DFT results

Q: What does r2SCAN+rVV10 give for C$_{15}$H$_9$BrCrO$_3$ (P$\bar{1}$, No. 2)?
A: The mean atomic volume is 11.2 Å3/atom.

Q: What does r²SCAN give for Zr2(PO4)2(SO4) (Cc)?
A: The mean atomic volume is 15.4 Å3/atom.

Q: What does r²SCAN give for Zn$_4$Ni$_5$ (I4/mmm, No. 139)?
A: The mean atomic volume is 11.6 Å3/atom.

Task: estimate the r²SCAN result for Pt$_5$Pd$_5$Fe$_2$ (C2/m, No. 12).
Answer: mean atomic volume 14.7 Å3/atom

Task: estimate the r2SCAN+rVV10 result for AcBa$_2$KS$_4$ (P2/m, No. 10).
Answer: mean atomic volume 31.2 Å3/atom

Q: What does r²SCAN give for TlScS$_2$O$_8$ (C2/m, No. 12)?
A: The mean atomic volume is 15.6 Å3/atom.

Task: estimate the r²SCAN result for Sr$_2$VP$_3$O$_{12}$ (C2/c, No. 15).
Answer: mean atomic volume 13.2 Å3/atom

Task: estimate the r²SCAN result for ZnPt$_2$La$_2$ (P4/mbm, No. 127).
Answer: mean atomic volume 23.8 Å3/atom

Q: What does r²SCAN give for Pd$_5$Sr$_2$Sb$_3$ (Ibam, No. 72)?
A: The mean atomic volume is 22.5 Å3/atom.

Task: estimate the r²SCAN result for tetragonal molybdenum nickel boride.
Answer: mean atomic volume 10.3 Å3/atom
Experiment gives Mo2NiB2 (Immm) a volume of 10.23 Å³/atom (diffraction).

Task: estimate the r2SCAN+rVV10 result for Pu$_2$NiRbSe$_4$ (Cmcm, No. 63).
Answer: mean atomic volume 26.7 Å3/atom

Task: estimate the r²SCAN result for AlNbIr$_2$ (P4/mmm, No. 123).
Answer: mean atomic volume 14.6 Å3/atom

Task: estimate the r2SCAN+U result for RbV$_2$P$_3$O$_{12}$ (C2, No. 5).
Answer: mean atomic volume 12.8 Å3/atom

Task: estimate the r2SCAN+rVV10 result for C$_6$H$_6$CaCl$_2$N$_2$O (Pc, No. 7).
Answer: mean atomic volume 13.0 Å3/atom
In experiments on it, the volume is 13.49 Å³/atom (293 K, diffraction).

Q: What does r²SCAN give for PtCuF$_6$ (P$\bar{1}$, No. 2)?
A: The mean atomic volume is 12.1 Å3/atom.

Task: estimate the r2SCAN+rVV10 result for Rb$_2$Se$_5$ (P2$_1$2$_1$2$_1$, No. 19).
Answer: mean atomic volume 31.3 Å3/atom
As measured, it has a volume of 32.22 Å³/atom (diffraction).